First-principles data

| Compound | Space group | Theory | Result | experimental value |
|---|---|---|---|---|
| O20P5Rb3Ti3 | Pca2_1 | GGA-PBE | unit-cell edge length a 18.634 angstrom; b 6.375 angstrom; lattice parameter c 15.045 angstrom | a = 18.297, b = 6.304, c = 14.794 Å (orthorhombic, single crystal, 296.15 K, single-crystal XRD, on the paper's own axes) |
| AgBiBr6Cs2 double perovskite | - | revPBE+D3 | K_0 22 GPa | bulk modulus 27.3 GPa |